Q: What does DFT-PBE give for Sc2InN3 in Immm (-1% uniaxial strain along [010])?
A: The effective mass of electrons is 0.43 m₀.

Task: estimate the DFT-PBEsol result for Si4C in Cm (remark: doubtful: it relaxed to a cell whose proportions differ from the given one's by over 8%).
Answer: theoretical bandgap energy 0.00 eV
Experiment gives Si0.8C0.2 (alloy, amorphous) a band gap of 2.0 eV (film, plasma-deposited from SiH4 and C2H4).

Task: estimate the DFT-PBE result for ZnSnAs2 in P-4m2.
Answer: crystal density 5.284 g/cm3, mean distance to the closest neighbouring atom 2.533 Å, cell parameter a 4.219 Å, cell length c 5.895 Å and avg. NN distance at the As site (4 neighbors) 2.577 Å
As measured, ZnSnAs2 (chalcopyrite, I-42d) has a density of 5.53 g/cm³ (pycnometric).

Task: estimate the DFT-PBEsol result for Si2CGe in P3m1 (-2.4% uniaxial strain along [0001]).
Answer: theoretical bandgap energy 0.00 eV

Task: estimate the r2SCAN+D3(BJ) result for InGaNAs in R3m (remark: doubtful: it includes the strain energy of another functional's geometry).
Answer: E_f 0.19 eV atom⁻¹

Task: estimate the DFT-PBEsol result for GeHf3O8 in P312 (remark: doubtful).
Answer: harmonic mean of the directional hole effective masses 2.968 m₀

Task: estimate the MACE-MPA-0 (machine-learned potential) result for GeSi3 in P-4m2 (remark: without LO-TO splitting).
Answer: maximum zone-center phonon frequency (no LO-TO splitting) 397 cm⁻¹
Measurements on Si0.75Ge0.25 (diamond-type random alloy, Fd-3m) find a highest zone-centre phonon of 502 cm⁻¹ (film, 300 K, Raman scattering).

Q: What does PET-MAD-S 1.6 (machine-learned potential) give for CuAu-type InGaAs2 (+0.75% biaxial strain in the (001) plane)?
A: The strain energy per atom is 0.751 meV/atom and the average in-plane stress (σ_xx + σ_yy)/2 (tensile > 0) is 0.622 GPa.

Q: What does mBJ give for Sr2AlTaO6 in P4/mmm?
A: The harmonic mean of the directional hole effective masses is 1.450 m₀.

Task: estimate the DFT (LDA) result for Fe2Ni in P-3m1 (-2.4% biaxial strain in the (0001) plane).
Answer: near-Fermi-level density of states (DOS, window half-width ≈ 0.2 eV) 1.227 states/eV per atom, mean magnitude of the group velocity on the Fermi surface 2.682 10⁵ m/s, spin polarization near E_F -73.22 % and largest on-site spin moment 2.615 μB

Q: What does DFT-HSE06 give for LaCuOSe in P4/nmm (-1% uniaxial strain along [100])?
A: The theoretical bandgap energy is 2.67 eV.
When unstrained LaCuOSe (P4/nmm) is measured, the band gap is 2.8 eV (powder, diffuse reflectance absorption edge).

Task: estimate the DFT (LDA) result for KLaSn2O6 in P4/mmm (+1% biaxial strain in the (110) plane).
Answer: cell parameter a 4.013 Å, cell length c 8.186 Å, crystal density 6.443 g/cm3, mean distance to the closest neighbouring atom 2.172 Å, shortest K nearest-neighbour distance 2.812 Å and longest K bond length in the first coordination shell 3.071 Å

Task: estimate the DFT-PBEsol result for SiGe in Cm.
Answer: mean atomic volume 21.3 Å³/atom

Q: What does PBE+U give for K2BaV4O12 in I-4?
A: The E_f is -2.54 eV atom⁻¹.

Task: estimate the DFT-PBEsol result for HfZr3Se8 in I-42m.
Answer: harmonic mean of the directional hole effective masses 0.303 m₀

Q: What does DFT-PBE give for a 2D sheet of Hf2TiSnS8 (+0.5% uniaxial strain in its plane, at right angles to a shortest lattice vector)?
A: The electron affinity χ is 5.66 eV.